DFT results

Formula  Space group  Functional  Computed band gap with spin-orbit coupling [eV]  observed
AIS  I-42d, no. 122  dielectric-dependent hybrid r2SCAN  1.78  band gap 1.9 eV (chalcopyrite, direct, at unspecified low temperature, electroreflectance)
strontium hafnium oxide  Pnma, no. 62  HSE06 hybrid DFT  5.74  SrHfO3 (Pnma): band gap 6.1 eV (film, spectroscopic ellipsometry)
BAs  F-43m  HSE06 hybrid DFT  1.76  band gap 1.82 eV (cubic (zinc blende), single crystal, 300 K, UV-visible absorption)
CuAlSe2  I-42d  HSE06 hybrid DFT  2.31  band gap 2.7 eV (chalcopyrite, 298 K)
Ga2AsP  P-4m2, no. 115  HSE06 hybrid DFT  1.77  GaP0.5As0.5 (alloy, F-43m): band gap 2.05 eV
ZnS  F-43m  HSE06 hybrid DFT  3.41  band gap 3.6 eV (sphalerite)
beryllium selenide  F-43m, no. 216  dielectric-dependent hybrid r2SCAN  3.93  band gap 4.2 eV
cadmium germanium diarsenide  I-42d, no. 122  HSE06 hybrid DFT  0.46  band gap 0.53 eV
WSe2  P63/mmc  dielectric-dependent hybrid r2SCAN  1.36  WSe2 (2H, P63/mmc): band gap 1.2 eV
magnesium germanium diphosphide  I-42d, no. 122  HSE06 hybrid DFT  2.09  MgGeP2 (sphalerite, F-43m): band gap 2.0 eV